Formula; Space group; Case; Method; V/N [Å^3/atom]; expt.
cubic perovskite CsCdF3; Pm-3m; -; BLYP; 20; -
Y4Sc3InN8; #10; +1% uniaxial strain parallel to [001]; PET-MAD-S 1.6 (machine-learned potential); 13; -
stishovite (silicon(IV) oxide); #136; -1.2% uniaxial strain parallel to [110]; MACE-MPA-0 (machine-learned potential); 8; unstrained SiO2 (P42/mnm): volume = 7.75 Å³/atom (diffraction)
tin monocarbide (SnC); #160; (0001) plane strained biaxially by +0.75%; PBE; 17; -